Computed values

Q: What does an estimate of Eu²⁺'s light (r²SCAN+U ΔSCF and a learned potential's force constants, scaled to measurement) give for SrSiF6 in P4_2/mcm?
A: The estimated energy of Eu²⁺'s 5d-4f emission is 3.42 eV.

Task: estimate the r²SCAN+rVV10 result for a (100)-oriented surface of Th2TlC2Te2 in P2_1/c.
Answer: surface energy 0.3 J/m2

Task: estimate the hybrid DFT (HSE06) result for Bi(IO3)2Br in C2.
Answer: theoretical least direct gap 3.80 eV

As measured, Gd2O3 (Ia-3) has a volume of 15.70 Å³/atom (diffraction).
Task: estimate the DFT (r2SCAN) result for A-type Gd2O3.
Answer: volume 14 Å³/atom

Task: estimate the DFT (r2SCAN) result for Rb2ZrO3 in Cmce.
Answer: magnetic moment 0.0 μB/atom

Task: estimate the r²SCAN+rVV10 result for GdBrCl2 in Cm.
Answer: magnetic moment 0.0 μB/atom

Task: estimate the DFT code (PBEsol) result for AlN: AlN with 3 N, 1 Sc and 1 Si added, and 2 Al removed, in charge state +1, structure 759b6d.
Answer: energy from the start 0.42 eV

Q: What does PBEsol Born-Oppenheimer dynamics give for the Ge PKA in SiC (ε = −2.5%)?
A: The displacement threshold is 23.7 eV.

Q: What does hybrid DFT (HSE06) give for alpha-NaAlO2?
A: The theoretical least direct gap is 6.90 eV.

Task: estimate the DFT (r2SCAN) result for CaLuPd2 in Fm-3m.
Answer: magnetic moment 0.0 μB/atom

As measured, LiBO2 (P21/c) has an optical gap of 7.56 eV (vacuum-UV transmission cutoff).
Q: What does DD-r²SCANH give for LiBO2 in I-42d?
A: The theoretical band gap is 11.4 eV.

Q: What does VASP (PBEsol with hybrid band edges) give for CuI:Zn (N_Zn = 10^15 cm⁻³, T_growth = 300 °C, anion share = 1)?
A: The log10 of the holes per cm³ is 19.34 and the log10 of the compensating charge per cm³ is 17.39.

Task: estimate the r²SCAN+rVV10 result for CaPdBi in F-43m.
Answer: density 7.80 g/cm³, cohesive energy 3.84 eV/atom and states at Fermi level 0.715 per eV per atom

Task: estimate the r²SCAN+rVV10 result for KMg2Pt in Cmcm.
Answer: formation energy -0.3 eV/atom

Task: estimate the r²SCAN+rVV10 result for the (0001) surface of CsZr3TiN5 in R3m (another cut).
Answer: surface energy 1.4 J/m2

Measurements on SnF2 (P212121) find a volume of 18.11 Å³/atom (diffraction).
Task: estimate the optB86b-vdW result for γ-SnF2 in P41212.
Answer: volume 18 Å³/atom

Task: estimate the DFT (PBE) result for a (310)-oriented surface of antiperovskite Ca3AuN.
Answer: surface energy 0.7 J/m2

Task: estimate the DFT (r2SCAN) result for PrCuAl3 in I4mm.
Answer: volume 19 Å³/atom

Q: What does DFT (r2SCAN) give for the (110) surface of defect chalcopyrite ZnGa2Te4 in I-4 (remark: may be polar)?
A: The surface energy is 0.4 J/m2.

Task: estimate the DFT (r2SCAN) result for ordered Sr0.5Ca0.5Al2 in F-43m.
Answer: density 2.92 g/cm³, energy above competing phases 18 meV/atom, cohesive energy 3.35 eV/atom and states at Fermi level 0.44 per eV per atom

Experiment gives PtO2 (phase not stated) a formation enthalpy of -134 kJ/mol (298 K).
Q: What does DFT (r2SCAN) give for rutile PtO2 in P4_2/mnm?
A: The formation energy is -0.6 eV/atom.

Q: What does DD-r²SCANH with spin-orbit coupling give for SrBe2N2 in I4/mcm?
A: The excess of the least direct gap over the band gap by DD-r2SCANH is 0.12 eV.

Experiment gives CsPbI3 (Pnma) a volume of 44.39 Å³/atom (293 K, diffraction).
Task: estimate the r²SCAN+rVV10 result for α-CsPbI3.
Answer: volume 49 Å³/atom

Q: What does HSE06 defect energies with PBEsol corrections in mass action give for 3C-SiC, doped with 10^18.05 cm⁻³ Ga, grown at 1400 °C with anion share 1?
A: The supersaturation is 0.0633 eV.

As measured, K3TaS4 (Pnma) has a volume of 29.71 Å³/atom (293 K, diffraction).
Task: estimate the r²SCAN+rVV10 result for K3TaS4 in Pnma.
Answer: volume 29 Å³/atom

Task: estimate the r²SCAN+rVV10 result for a (110)-oriented surface of Tl2AlSe2Br in Cccm.
Answer: surface energy 0.2 J/m2

Q: What does DFT (r2SCAN) give for YAl3C3 in P-31m?
A: The volume is 13 Å³/atom.

Q: What does r²SCAN+rVV10 give for the (101) surface of HfZr in Pmma?
A: The surface energy is 2.2 J/m2.

Task: estimate the hybrid DFT (HSE06) result for MgTeO4 in P2/c.
Answer: theoretical band gap 3.6 eV

Task: estimate the r²SCAN+U result for Sr2NiWO6 in I4/m.
Answer: magnetic moment 0.0 μB/atom

Q: What does HSE06+D3 give for CuAlSiSe4 in I-4?
A: The formation energy is -0.6 eV/atom.

Q: What does DFT (PBE) give for a (20-21)-oriented surface of AlB2-type YbB2?
A: The surface energy is 1.8 J/m2.